DFT results

HfMoVC2 (R3m) / DFT-PBEsol / computed E_gap: 0.0 eV
ordered Ta0.25Nb0.75O2 (Cmmm), uniaxial [001] strain of +1%, laterally clamped / DFT-PBEsol / nearest-neighbor distance averaged over all atoms: 2.019 angstrom / shortest bond length from Nb to its first coordination sphere: 2.010 angstrom / distance from Nb to its farthest first-shell neighbor: 2.084 angstrom
aluminum orthotantalate (C2/c) / MACE-MPA-0 (machine-learned potential) (remark: doubtful) / volume per atom: 10 Å³/atom; vs experiment: AlTaO4 (C2/m): volume 11.73 Å³/atom (diffraction)
CuGaPCl (I212121), (100)-plane biaxial strain: +2% / DFT-PBEsol / distance from Cu to its farthest first-shell neighbor: 2.203 angstrom / out-of-plane strain normal to (100): -1.802 %
C2SiN4 (Imma) / MACE-MPA-0 (machine-learned potential) (remark: doubtful: it relaxed to a cell whose proportions differ from the given one's by over 8%) / formation energy from the elements: 0.5 eV/atom
VLiI2F (C2/m), with the lattice vectors of VCuI2F / DFT-HSE06 / magnetic moment: 0.0 μB per atom
WSSe (P-6m2) / PBE0@PBE / computed E_gap: 1.5 eV; vs experiment: WSSe (P3m1): optical gap 1.84 eV (film, 1 layer, photoluminescence band centre)
TiMoN2 (P-6m2) / r2SCAN+D3(BJ)+SOC / volume per atom: 10 Å³/atom